Calculated properties

rigid-ion Morse (force field) run on cubic perovskite barium titanate, -3% (001) biaxial strain finished: volume = 12.5 Å³/atom [experimental value: unstrained BaTiO3 (Pm-3m): volume = 12.89 Å³/atom (diffraction)]
PBEsol+D3(BJ) run on rock-salt CdS (Fm-3m), started as rocksalt finished: volume = 19.1 Å³/atom [experimental value: CdS (F-43m): volume = 24.81 Å³/atom (diffraction)]
PBE run on WS₂ (tungsten disulfide), isolated sheet finished: ionization potential = 5.57 eV
PBE run on cubic perovskite lead metastannate finished: longitudinal speed of sound in a polycrystal = 5.338 km/s, transverse speed of sound in a polycrystal = 3.003 km/s, elastic Debye temperature = 412.2 K
PBE run on V2WMoTe8 (P-6m2) finished: density of states within about 0.4 eV of the Fermi level = 0.312 states/eV per atom, spin polarisation near the Fermi level = -16.18 %, largest spin moment on one atom = 1.281 μB
PBEsol run on PtPdS₄, isolated sheet finished: electron effective mass = 0.41 m_e
HSE06@PBE run on orthorhombic InGaAl₄As₆ (#21), +2.4% (001) biaxial strain, out-of-plane dimension fixed finished: calculated band gap = 1.52 eV
PBEsol run on Mg5ZnSe6 (Cmmm) (remark: without LO-TO splitting) finished: highest zone-center phonon = 228 cm-1
MACE-MPA-0 (machine-learned potential) run on InAs (indium arsenide), -4.5% (001) biaxial strain finished: energy relative to the unstrained cell = 21.74 meV/atom, mean in-plane stress, positive in tension = -2.679 GPa
PBEsol run on Si3CGe2 (Cm), -1% biaxial strain in the (010) plane finished: volume = 16.9 Å³/atom
PBE run on monoclinic SnWO₅ (#6) finished: calculated smallest direct gap = 1.059 eV
r2SCAN run on rhombohedral ordered In₂S₁.₅Se₁.₅ (#155), -3.6% (101̄0) biaxial strain finished: volume = 23.3 Å³/atom
PBEsol run on rhombohedral ordered Cd₀.₄Zn₀.₆S (#160), -2% (112̄0) biaxial strain finished: volume = 21.0 Å³/atom
GFN1-xTB (tight binding) run on trigonal Al₆P₅As (#156) finished: bulk modulus = 69 GPa
PBE run on tetragonal LaAlO₃ (lanthanum aluminate) (#140), +3% strain applied along the [001] axis finished: volume = 11.2 Å³/atom [experimental value: unstrained LaAlO3 (Pm-3m): volume = 11.11 Å³/atom (diffraction)]
PBE run on tetragonal Li₂La₂Sn₃Se₁₀ (#139), under 4 GPa pressure (remark: doubtful) finished: density of states within about 0.4 eV of the Fermi level = 0.175 states/eV per atom
SevenNet-0 (machine-learned potential) run on CsKH6HfO6 (R3) finished: lowest optical phonon at the zone centre (negative if imaginary) = 52.46 cm⁻¹
optB88-vdW run on tetragonal HfSn₃O₈ (#121) finished: electron effective mass = 0.23 m_e
PBE+D3(BJ) run on trigonal AuSbPBr (#156), under 2 GPa pressure finished: volume = 24.2 Å³/atom
r²SCAN+D4 run on tetragonal AsGa₂AlN₄ (#115), under 9 GPa pressure finished: calculated band gap = 0.00 eV
AM05 run on trigonal ordered CdSe₀.₅Te₀.₅ (#156), -2% strain applied along the [11̄00] axis finished: energy relative to the unstrained cell = 1.640 meV/atom, uniaxial stress, positive in tension = -0.816 GPa
PBEsol run on monoclinic ordered Zr₀.₅Ti₀.₅Si (#11) finished: formation energy = -0.91 eV/atom
PBE run on tetragonal CsRbMnCl₄ (#107), ferromagnetic (110) planes stacked antiferromagnetically finished: magnetic moment = 0.00 μB/atom
GW (G0W0 from PBE) run on trigonal ordered MoS₁.₅Se₀.₅ (#156), +3.6% [112̄0] uniaxial strain, lateral dimensions fixed finished: calculated band gap = 0.96 eV [experimental value: MoS1.5Se0.5 (alloy, P63/mmc): optical gap = 1.79 eV (1 layer, photoluminescence)]
PBE run on filled skutterudite LaRu₄P₁₂ finished: volume = 15.7 Å³/atom
PBE+D3(BJ) run on triclinic Cs₂SiTe₄ (#2) finished: volume = 42.7 Å³/atom
MACE-MPA-0 (machine-learned potential) run on orthorhombic CaHf₂O₅ (#63), -0.75% (001) biaxial strain finished: energy relative to the unstrained cell = 1.461 meV/atom, mean in-plane stress, positive in tension = -2.096 GPa
HSE06 run on tetragonal Pb₂ZrSnO₆ (#99) finished: calculated band gap = 3.56 eV
PBE run on hexagonal WMoS₂Se₂ (#187), +3% (0001) biaxial strain, out-of-plane dimension fixed (remark: doubtful: the gap is so narrow that the bands may be crossed or inverted) finished: calculated band gap = 0.09 eV [experimental value: WMoS2Se2 (alloy, P63/mmc): optical gap = 1.74 eV (nanostructure, UV-Vis absorbance)]
PET-OMAD-S (machine-learned potential) run on cubic PbGe (#216), constrained to the SnGe lattice finished: bulk modulus = 66 GPa
PBE+U run on tetragonal Ba₂HfCrO₆ (#139) finished: magnetic moment = 0.00 μB/atom
PBE run on monoclinic OsIrTe₄ (#10) finished: density of states within about 0.2 eV of the Fermi level = 0.913 states/eV per atom